Simulation summary

Crystal, Space group, Functional, Result
Cs1 Hg1 Pr1 Se3, No. 63, "a Pourbaix diagram (r²SCAN, with tabulated energies of ions and oxides)", highest atomic fraction in aqueous or gaseous species (excluding O and H atoms) at pH 7 over the potential range −0.7 to 0.7 V 83 %; Pilling–Bedworth ratio for the O-containing solids formed at the material's least stable point from −0.7 to 0.7 V at pH 7 0.0; maximum Pourbaix decomposition energy at pH 7 from −0.7 to 0.7 V 0.77 eV per atom
Cu1 Ir1 S3, No. 36, r²SCANh, cell volume per atom 16.1 Å3/atom
Bi1 Fr1 O6 Ra1 Th1, No. 131, HSE, calculated electronic band gap 2.71 eV
Co3 Ge1 Si2, No. 4, GGA-PBEsol, mass density 7.69 g/cm^3; total DOS at the Fermi energy 0.19 per eV per atom